wolframite-type magnesium tungstate in P2/c, under biaxial strain of -2% in the (001) plane
functional: optB88-vdW
calculated direct gap E<sub>g</sub>,dir: 3.661 eV
experiment: unstrained MgWO4 (wolframite, monoclinic, P2/c): band gap 4.06 eV

Nb1 Ta1 W6 in P4/mmm
functional: HISS
calculated band gap: 0.0 eV

Cs3 P1 S3 in R3m
functional: HSE06
calculated direct gap E<sub>g</sub>,dir: 3.475 eV
hole effective mass (harmonic mean over directions): 2.343 mₑ

rocksalt lead selenide in Fm-3m
functional: LDA
calculated band gap: 0.0 eV
experiment: band gap 0.27 eV (halite)

Cu3 Ta1 in Pm-3m, in the unit cell of TaCo<sub>3</sub>
functional: SevenNet-l3i5 (machine-learned potential)
minimum optical phonon frequency ω<sub>min</sub> at the Γ point (imaginary modes negative): 140.5 cm-1

Cu1 Ti2 V1 in P4<sub>2</sub>/mmc
functional: PBEsol
cell volume per atom: 14 Å³ per atom

In1 Ni1 Y2 in P4/mmm
functional: PBEsol
remark: doubtful
resistivity ρ at 300 K: 27 μΩ cm

Ge1 Ir1 Se4 in P-1
functional: HSE06+D3(BJ)
near-Fermi-level density of states (DOS, window half-width ≈ 0.4 eV): 0.449 states/eV per atom